{"formula": "BaZrN2", "sg": "P4/nmm, tetragonal", "case": "12 GPa", "xc": "DFT-HSE06", "calculated smallest direct gap [eV]": 1.925, "expt.": "BaZrN2 (P4/nmm) at ambient pressure: smallest direct gap 1.99 eV (298 K, diffuse reflectance)"}
{"formula": "La2Zr2O5Te2", "sg": "I4/mmm, tetragonal", "case": "6 GPa", "xc": "DFT-HSE06", "calculated band gap [eV]": 1.5}
{"formula": "RbCdInCl6", "sg": "P312, trigonal", "xc": "r2SCAN+D3(BJ)-ATM", "formation energy [eV per atom]": -1.7}
{"formula": "MnCo2In", "sg": "Fm-3m, cubic", "xc": "DFT-HSE06", "net magnetic moment [μB per atom]": 1.9}
{"formula": "In5As4Sb", "sg": "I-4m2", "xc": "WC", "volume [Å³ per atom]": 30}
{"formula": "SrRuIrGa2", "sg": "I-4m2, tetragonal", "xc": "DFT-r2SCAN", "density [g/cm³]": 9.008, "mean distance to the nearest neighbour [Å]": 2.643, "lattice constant a [Å]": 4.292, "lattice constant c [Å]": 10.42, "mean distance from the Sr site to its 18 nearest neighbours [Å]": 3.407}
{"formula": "CaPdZnGa2", "sg": "I-4m2, tetragonal", "xc": "r2SCAN-L", "remark": "doubtful: it includes the strain energy of another functional's geometry", "formation energy [eV per atom]": -0.5}
{"formula": "In4AlGaN6", "sg": "Pm, monoclinic", "xc": "DFT-PBEsol", "volume [Å³ per atom]": 14}
{"formula": "MgSc2In", "sg": "P4/mmm", "xc": "DFT-HSE06", "density of states within about 0.2 eV of the Fermi level [states/eV per atom]": 0.465}
{"formula": "K2PdS2", "sg": "Immm, orthorhombic", "xc": "r2SCAN+D3(BJ)", "lowest optical phonon at the zone centre (negative if imaginary) [cm⁻¹]": 94.66, "mean electronic relative permittivity": 5.222, "long-wavelength refractive index (mean over directions)": 2.285}
{"formula": "CdRhNiPb", "sg": "F-43m", "xc": "MACE-MPA-0 (machine-learned potential)", "shear modulus (Hill average) [GPa]": 15.24, "Young's modulus (Hill average) [GPa]": 43.62, "elastic constant C11 [GPa]": 112.2, "elastic constant C12 [GPa]": 101.3, "elastic constant C44 [GPa]": 29.43, "Poisson's ratio (Hill average)": 0.431}
{"formula": "SnC7", "sg": "P-43m, cubic", "xc": "EV93", "hole mass (harmonic mean over directions) [m_e]": 0.364}
{"formula": "LuAl", "sg": "Pm-3m, cubic", "case": "uniaxially strained by +1.6% along [001], zero transverse strain", "xc": "SevenNet-l3i5 (machine-learned potential)", "remark": "without LO-TO splitting", "highest zone-center phonon frequency [cm⁻¹]": 234}
{"formula": "CsRbHgGeSe4", "sg": "I-4", "xc": "DFT (LDA)", "calculated band gap [eV]": 1.0}
{"formula": "AuNiTe2", "sg": "R-3m, rhombohedral", "xc": "SevenNet-l3i5 (machine-learned potential)", "formation energy [eV per atom]": 0.0}
{"formula": "2H-VTe2", "xc": "DFT-HSE06", "calculated band gap [eV]": 0.0}
{"formula": "Heusler ScCu2In", "sg": "Fm-3m", "xc": "DFT-PBEsol", "density of states within about 0.2 eV of the Fermi level [states/eV per atom]": 0.363, "mean Fermi velocity [10⁵ m/s]": 6.092, "Drude plasma energy (mean over directions) [eV]": 4.931, "resistivity times mean free path, ρλ (mean over directions) [10⁻¹⁶ Ω m²]": 12.96}
{"formula": "AuSn2", "sg": "R-3m, rhombohedral", "xc": "LDA+SOC", "volume [Å³ per atom]": 24, "expt.": "AuSn2 (Pbca): volume 23.88 Å³/atom (diffraction)"}
{"formula": "NaCl-type MgSe", "case": "ε_[001] = +3.6%, uniaxial", "xc": "DFT-PBEsol", "static dielectric constant": 22}
{"formula": "CsRbAu2Te2Se4", "sg": "C2, monoclinic", "xc": "PET-OMat-S (machine-learned potential)", "shear modulus (Hill average) [GPa]": 5.30, "Young's modulus (Hill average) [GPa]": 13.55, "highest zone-centre vibration of the computed cell [cm⁻¹]": 222.7, "energy of mixing from CsAuTeSe2 and RbAuTeSe2 in the C2/c structure [meV/atom]": 2.023, "Poisson's ratio (Hill average)": 0.277, "longitudinal speed of sound in a polycrystal [km/s]": 1.756}
{"formula": "Pb3ZnSe4", "sg": "I-42m, tetragonal", "xc": "DFT-PBEsol", "remark": "doubtful", "mean electronic relative permittivity": 8.787, "long-wavelength refractive index (mean over directions)": 2.964}
{"formula": "YCuP2", "sg": "I-4m2, tetragonal", "xc": "DFT-r2SCAN", "density of states within about 0.2 eV of the Fermi level [states/eV per atom]": 0.213, "mean Fermi velocity [10⁵ m/s]": 5.047, "Drude plasma energy (mean over directions) [eV]": 3.368, "Drude plasma energy (in the basal plane) [eV]": 3.469, "Drude plasma energy (along c) [eV]": 3.156, "resistivity times mean free path, ρλ (mean over directions) [10⁻¹⁶ Ω m²]": 27.58}
{"formula": "Pb2CdS2Se", "sg": "P-3m1, trigonal", "case": "3 GPa", "xc": "DFT-PBEsol", "remark": "without LO-TO splitting", "highest zone-center phonon frequency [cm⁻¹]": 252}
{"formula": "In4NAs2P", "sg": "R3m, rhombohedral", "xc": "DFT-HSE06", "calculated band gap [eV]": 0.0}
{"formula": "Sc3Mn2Zn", "sg": "P4/mmm, tetragonal", "xc": "MACE-MPA-0 (machine-learned potential)", "remark": "without LO-TO splitting", "highest zone-center phonon frequency [cm⁻¹]": 191}
{"formula": "Zr2PdGe", "sg": "P4/mmm, tetragonal", "xc": "DFT (LDA)", "density of states within about 0.2 eV of the Fermi level [states/eV per atom]": 0.847, "mean Fermi velocity [10⁵ m/s]": 3.504}
{"formula": "BaSrSnO4", "sg": "Cmcm, orthorhombic", "xc": "DFT-HSE06", "calculated smallest direct gap [eV]": 4.493}
{"formula": "galena (PbS)", "sg": "Fm-3m", "case": "-2% biaxial strain in the (111) plane", "xc": "PET-OMAD-S (machine-learned potential)", "remark": "without LO-TO splitting", "highest zone-center phonon frequency [cm⁻¹]": 87, "expt.": "unstrained PbS (Fm-3m): highest zone-centre phonon 65 cm⁻¹ (at 300 K)"}
{"formula": "NbRuCo2", "sg": "P4/mmm, tetragonal", "xc": "DFT-r2SCAN", "lowest optical phonon at the zone centre (negative if imaginary) [cm⁻¹]": 166.0}
{"formula": "CsRb2Br3", "sg": "P-3m1, trigonal", "xc": "DFT (LDA)", "lowest optical phonon at the zone centre (negative if imaginary) [cm⁻¹]": 49.66}
{"formula": "rock-salt AlAs", "sg": "Fm-3m, cubic", "xc": "MACE-MPA-0 (machine-learned potential)", "volume [Å³ per atom]": 18, "expt.": "AlAs (F-43m): volume 22.67 Å³/atom (diffraction)"}
{"formula": "SrRh2B2N", "sg": "I4/mmm, tetragonal", "case": "5 GPa", "xc": "DFT-r2SCAN", "remark": "without LO-TO splitting", "highest zone-center phonon frequency [cm⁻¹]": 1204}